| Compound | Space group | System | Theory | Remark | Total magnetic moment per atom [μ_B/atom] | experimental value |
|---|---|---|---|---|---|---|
| NiAu | P4/nmm | at 8 GPa | r2SCAN+rVV10 | - | 0.3 | - |
| VZnSe2 | No. 115 | on the lattice of VMnSe2 | rVV10 | - | 0.0 | - |
| Ta3Cr | No. 123 | on the lattice of Ta3W | PBEsol+SOC | - | 0.0 | - |
| VCu3 | No. 221 | - | rVV10 | - | 0.8 | - |
| Cs2MoOBr5 | No. 107 | +3% biaxial strain in the (001) plane, other dimensions held | AM05 | - | 0.1 | - |
| Mn2FeAl3 | No. 123 | - | PBEsol+SOC | - | 0.7 | - |
| TbSF | P4/nmm | - | DFT (r2SCAN) | - | 2.0 | - |
| Sc2CrN3 | I4/mmm | on the lattice of Sc2TiN3 | DFT (r2SCAN) | - | 0.5 | - |
| CaCoOS | No. 36 | +1.5% shear strain between [010] and [100] | vdW-DF-cx | - | 0.0 | - |
| Au2CrO2 | No. 164 | +1% biaxial strain in the (0001) plane | DFT (LDA) | doubtful: the k-mesh, or the interpolation on it, may be too coarse | 0.5 | - |
| Ti2V3S4Se6 | No. 156 | on the lattice of Ti2Sn3S4Se6 | r2SCAN+rVV10 | - | 0.2 | - |
| NiCrF6 | No. 148 | on the lattice of NiMoF6 | DFT (r2SCAN) | - | 0.0 | - |
| EuMn2As2 | P-3m1 | - | HSE12s | not the ground state | 3.4 | - |
| FePdPt2 | No. 123 | +1.5% uniaxial strain along [110], other dimensions held | LAK | - | 1.2 | - |
| FeAl | No. 74 | at 6 GPa | TPSS | doubtful: the cells may differ in a second way, such as a distortion that only some of them made, so their differences needn't come from the stated change | 0.8 | - |
| Ba2MnZn2P2O2 | No. 139 | - | optB88-vdW | - | 0.5 | - |
| CoRu2Cu | No. 123 | - | r2SCAN+rVV10 | - | 0.6 | - |
| MnFeNiGa | No. 44 | - | DFT (r2SCAN) | - | 1.0 | MnFeNiGa (F-43m): saturation moment per atom = 0.8625 μB (5 K, SQUID magnetometry) |
| LaPdMnGe2 | No. 119 | +1% biaxial strain in the (110) plane | DFT (r2SCAN) | - | 0.8 | - |
| MnHfO3 | No. 148 | - | hybrid DFT (HSE06) | - | 0.0 | - |
| full-Heusler Co2FeAl | - | -0.75% uniaxial strain along [111] | DFT (PBEsol) | - | 1.2 | unstrained Co2FeAl (L2_1, Fm-3m): saturation moment per atom = 1.32 μB (4 K) |
| AlCoRuNi | No. 47 | - | WC | - | 0.6 | - |
| NbMn4Cd | No. 216 | on the lattice of NbMn4In | DFT (r2SCAN) | - | 2.2 | - |
| ordered VOI0.5Br1.5 | No. 1 | - | r2SCAN+rVV10 | - | 0.2 | - |